According to MACE-MPA-0 (machine-learned potential), Rh4Sn7Pb (P-43m) has a transverse speed of sound in a polycrystal of 1.650 km/s and an elastic Debye temperature of 197.0 K.
At the LDA (VWN) level, Ir2B3 (P63/mmc) shows a density of states within about 0.2 eV of the Fermi level of 0.219 states/eV per atom.
At the AM05 level, VMnRu2 (P4/mmm) shows a magnetic moment of 0.88 μB/atom.
According to SG4, HgCd2SSe2 (Cm) has a volume of 27.3 Å³/atom.
At the PET-OMAD-S (machine-learned potential) level, rock-salt GaN (-1% axial strain in the [001] direction) shows an energy relative to the unstrained cell of 0.703 meV/atom and a uniaxial stress, positive in tension of -2.470 GPa.
According to SevenNet-l3i5 (machine-learned potential), GaNbO4 (P2/c) has a shear modulus (Hill average) of 62.09 GPa, a Young's modulus (Hill average) of 167.5 GPa, a Poisson's ratio (Hill average) of 0.349, a longitudinal speed of sound in a polycrystal of 6.879 km/s, a transverse speed of sound in a polycrystal of 3.314 km/s and an elastic Debye temperature of 497.3 K.
According to r²SCAN, GeHfO3 (P21/m) (remark: without LO-TO splitting) has a highest zone-center phonon of 692 cm-1.
At the HSE06 level, ordered Si0.5Ge0.5O2 (P1) (at 2 gigapascals) (remark: without LO-TO splitting) shows a highest zone-center phonon of 1131 cm-1.
According to AM05, Sr4Ti3O10 (I4/mmm) (-0.5% biaxial strain parallel to (001)) has a calculated smallest direct gap of 2.147 eV.
According to PBEsol, BeHg2Cd2S5 (Imm2) has a lowest optical phonon at the zone centre (negative if imaginary) of 17.54 cm⁻¹.
At the r²SCAN level, ordered Cs0.5Rb0.5AlS2 (C2) (-1% axial strain in the [010] direction) shows a volume of 29.9 Å³/atom.
According to r²SCAN, PtCdAgZn (P4mm) (at the lattice parameters of PtAuAgZn) (remark: doubtful) has a mean Fermi velocity of 8.775 10⁵ m/s.
According to r²SCAN, monoclinic HfO2 (P21/c) (+2.25% shear strain between [001] and [010]) has a mean distance to the nearest neighbour of 2.073 Å, a shortest distance from O to its first shell of neighbours of 2.037 Å and a longest distance from O to its first shell of neighbours of 2.271 Å.
At the HSE06 level, NbNiGe (I4/mmm) shows a formation energy of -0.52 eV/atom.
At the WC level, RuSe2 (P42/mnm) shows a lowest optical phonon at the zone centre (negative if imaginary) of -65.51 cm⁻¹.
According to WC, LiHfNO (P-6m2) has a hole mass (harmonic mean over directions) of 1.200 m_e.
According to SOGGA11, ordered Sr0.5Ca0.5AuSb (Cm) has a volume of 29.0 Å³/atom.
At the PBEsol level, VSi2 (Fddd) (-1.5% biaxial strain in the (100) plane) shows a lowest optical phonon at the zone centre (negative if imaginary) of 199.9 cm⁻¹.
According to PET-OMat-S (machine-learned potential), TaNi2 (Fd-3m) has a volume of 12.8 Å³/atom. As measured, TaNi2 (I4/mmm) has a volume of 13.23 Å³/atom (diffraction).
According to PBEsol+D3, Se2Br (C2/m) (at the lattice parameters of Se2Cl) has a calculated smallest direct gap of 0.904 eV.
According to r²SCAN, CoNiW2As4 (P-3m1) has a lowest optical phonon at the zone centre (negative if imaginary) of 84.31 cm⁻¹.
At the PBEsol level, Nb4CN (C2/m) shows a bulk modulus of 244 GPa.
At the MACE-MPA-0 (machine-learned potential) level, Ag2VPO6 (C2/m) (-2% biaxial strain parallel to (010)) shows an energy relative to the unstrained cell of 3.086 meV/atom and a mean in-plane stress, positive in tension of -1.931 GPa.
At the r²SCAN level, CoGe2 (I4/mcm) shows a volume of 13.7 Å³/atom.
At the HSE06 level, ordered Mg0.75Hg0.25S (P-43m) shows a calculated smallest direct gap of 2.880 eV.
According to r2SCAN-L, HfZn5 (Cmmm) has a volume of 15.6 Å³/atom.
According to HSE06, TiGeO4 (Cmmm) (at 15 gigapascals) has a calculated smallest direct gap of 3.013 eV.
At the HSE06+D3 level, TiF2 (R3m) shows a lattice constant a of 2.814 Å, a lattice constant c of 15.05 Å, a density of 4.144 g/cm³, a mean distance to the nearest neighbour of 2.067 Å and a mean distance from Ti to its 6 nearest neighbours of 2.067 Å. Experimentally, TiF2 (phase not stated) has a density of 3.79 g/cm³ (powder, 298 K).
According to r²SCAN, L12 CrCo3 has a lowest optical phonon at the zone centre (negative if imaginary) of 216.9 cm⁻¹.
According to PET-OMat-S (machine-learned potential), ZrCu2Ni2Ga (Imm2) (+0.5% biaxial strain parallel to (001)) has a volume of 13.6 Å³/atom.
According to HISS+SOC, CdHg5S4Se2 (P1) (remark: doubtful: it includes the strain energy of another functional's geometry) has an energy of mixing from Hg3S2Se and Cd3S2Se in the C2 structure of 2.615 meV/atom.
According to MVS, MgCd2SSe2 (P3m1) has a calculated smallest direct gap of 2.058 eV.